Simulation summary

Al3AgY4 in P4/mmm, tetragonal; r2SCAN; unit-cell edge length a 3.588 Å; unit-cell edge length c 14.67 Å; mass density 4.789 g cm⁻³; mean nearest-neighbour (NN) spacing 3.125 Å; closest atom–atom distance 3.122 Å
PtK2C6N6 in P-31m, trigonal, germanium dopant on a carbon site, 1 in 18; HSE06; unit-cell edge length a 7.451 Å; unit-cell edge length c 6.864 Å; mean distance between the dopant and the closest atom 1.626 Å; relative change in volume per atom 1.892 %
kesterite SnZnCu2S4, palladium dopant on a zinc site, 1 in 4; r2SCAN; unit-cell edge length a 5.410 Å; unit-cell edge length c 10.86 Å; average nearest-neighbor distance at the 4-coordinate dopant site 2.379 Å; relative change in volume per atom 0.145 %
Sn2Sr3O7 in Cmcm, orthorhombic, scandium dopant on a strontium site (5-fold site), 1 in 6; r2SCAN; unit-cell edge length a 20.65 Å; lattice parameter b 5.747 Å; unit-cell edge length c 5.770 Å; average nearest-neighbor distance at the 5-coordinate dopant site 2.204 Å; relative change in volume per atom 0.485 %
scheelite-type MoCaO4 in I4_1/a, tetragonal, lead dopant on a molybdenum site, 1 in 8; PBEsol; unit-cell edge length a 5.233 Å; unit-cell edge length c 11.29 Å; average nearest-neighbor distance at the 4-coordinate dopant site 2.076 Å; relative change in volume per atom 0.983 %
K3H2GeNO3 in P-1, triclinic; HSE06; unit-cell edge length a 6.408 Å; lattice parameter b 6.728 Å; unit-cell edge length c 7.222 Å
V3Al in Pm-3n; r2SCAN; unit-cell edge length a 4.782 Å; vs experiment: a = 4.829 Å (A15)
Mo3Si4C7 in R3m, rhombohedral, antimony dopant on a silicon site (site 2 of 4), 25% Sb; r2SCAN; unit-cell edge length a 3.156 Å; unit-cell edge length c 59.29 Å; average nearest-neighbor distance at the 4-coordinate dopant site 2.186 Å; relative change in volume per atom 7.106 %
η-Sn4Au in Ccce, orthorhombic; r2SCAN; unit-cell edge length a 6.490 Å; lattice parameter b 12.03 Å; unit-cell edge length c 6.533 Å; mass density 8.746 g cm⁻³; mean nearest-neighbour (NN) spacing 2.892 Å; average distance d_avg from Au to the 8 nearest atoms 2.897 Å; vs experiment: a = 6.547, b = 11.757, c = 6.496 Å (X-ray diffraction, on the paper's own axes); Sn4Au (Aea2): density 8.931 g/cm³ (297.8 K, specific gravity of alloy at this composition)
RhCs3F6 in R-3, rhombohedral; PBEsol; unit-cell edge length a 6.792 Å; unit-cell edge length c 15.62 Å
HgCdBeS3 in P3m1, trigonal; r2SCAN; unit-cell edge length a 3.906 Å; unit-cell edge length c 9.882 Å
Ba5Sr4 in I4/mmm; r2SCAN; unit-cell edge length a 14.77 Å; unit-cell edge length c 5.017 Å